Simulation summary

| Compound | Symmetry | Case | Functional | Remark | Result | expt. |
|---|---|---|---|---|---|---|
| cubic Ba$_2$FeIO$_6$ | Fm$\bar{3}$m, No. 225 | - | r2SCAN | - | hole mass in the heaviest direction 0.32 mₑ; holes' distance to the next band at their edge 1.82 eV; electrons' least distance to the next band, among the states near their edge 0.02 eV; holes' least distance to the next band, among the states near their edge 1.54 eV | - |
| BaAuGe | P63/mmc | - | r²SCAN+rVV10 | the magnetic order is undecided | largest atomic moment 0.04 μB; magnetisation 0.02 T; size of the spin polarisation at Fermi level 16 % | - |
| tetragonal K$_2$O$_5$Ta$_2$ | P4/mmm, No. 123 | - | r2SCAN | - | volume 14.1 Å³ per atom | - |
| orthorhombic AlNi$_2$O$_4$ | Cmmm, No. 65 | - | r2SCAN | - | calculated band gap 0.00 eV | - |
| tetragonal La$_3$Li$_5$ | P4/mmm, No. 123 | - | linear response in PBEsol | - | electron-phonon coupling λ 0.92 | - |
| tetragonal AgInS$_4$Si | I$\bar{4}$, No. 82 | - | HSE06 | - | calculated least direct gap 3.25 eV | - |
| cubic AgF$_{12}$K$_3$Mg$_4$ | Im$\bar{3}$m, No. 229 | - | a learned potential, Reuss's bound at 300 K, on a structure that the potential relaxed and DFT didn't | - | Reuss bulk modulus at 300 K by a learned potential 76.4 GPa | - |
| trigonal HIn$_2$Ti$_6$ | P$\bar{3}$m1, No. 164 | - | r2SCAN | - | magnetic moment 0.00 μB per atom | - |
| Sc2TlC | P63/mmc | - | linear response in PBEsol | - | electron-phonon coupling λ 0.27 | - |
| orthorhombic BiCs$_2$Hg$_2$Sb | Pmm2, No. 25 | - | r²SCAN+rVV10 | - | formation energy -0.44 eV per atom | - |
| monoclinic Bi$_2$O$_6$PdZn | C2/c, No. 15 | - | r²SCAN, of the electrons alone, at long wavelengths | - | refractive index 2.911; birefringence 0.200 | - |
| RuB2 | Pmmn | - | r2SCAN | - | volume 9.0 Å³ per atom | volume = 8.97 Å³/atom (diffraction) |
| trigonal AsCe$_2$NO | P3m1, No. 156 | - | HSE06 | - | calculated least direct gap 1.07 eV | - |
| hexagonal AsKZn | P6$_3$/mmc, No. 194 | - | r2SCAN | - | magnetic moment 0.00 μB per atom | - |
| tetragonal Fe$_2$Mn$_2$N | P4/mmm, No. 123 | - | r²SCAN, from the Fermi surface | - | mean plasma frequency 2.78 eV | - |
| tetragonal KNa$_2$O$_4$V | I$\bar{4}$2m, No. 121 | spin polarization neglected | r²SCAN+rVV10 | - | formation energy -2.39 eV per atom | - |
| Cd3TeO6 | R-3 | - | r²SCAN+rVV10 | - | density-of-states mass of the electrons 0.24 mₑ; electron mass in the lightest direction 0.25 mₑ; electron mass in the heaviest direction 0.25 mₑ; electrons' distance to the next band at their edge 3.36 eV; density-of-states mass of the holes 12.85 mₑ; hole mass in the lightest direction 3.00 mₑ | - |
| tetragonal In$_2$LiMg | I4/mmm, No. 139 | wavelength: 300, thickness: 10 | PBEsol, from the optical spectrum | - | plasma energy of the free electrons 8.29 eV | - |
| tetragonal F$_7$GaRb$_2$ | P4/mmm, No. 123 | - | HSE06 | - | formation energy -2.25 eV per atom | - |
| RbClF6 | R-3 | - | r²SCAN+rVV10 | - | volume 14.5 Å³ per atom | - |
| monoclinic HfNiPTa | P2$_1$/m, No. 11 | - | r2SCAN | - | mean screening shift of Ni 2p3/2 -0.13 eV | - |
| GeICl | Pnma | - | HSE06 | - | calculated least direct gap 3.25 eV | - |
| orthorhombic BBeNdOs$_2$ | F222, No. 22 | - | r2SCAN | 4f moments left out | magnetic moment 0.00 μB per atom | - |
| rhombohedral Cs$_2$H$_2$Tl | R$\bar{3}$m, No. 166 | - | r2SCAN | - | volume 35.9 Å³ per atom | - |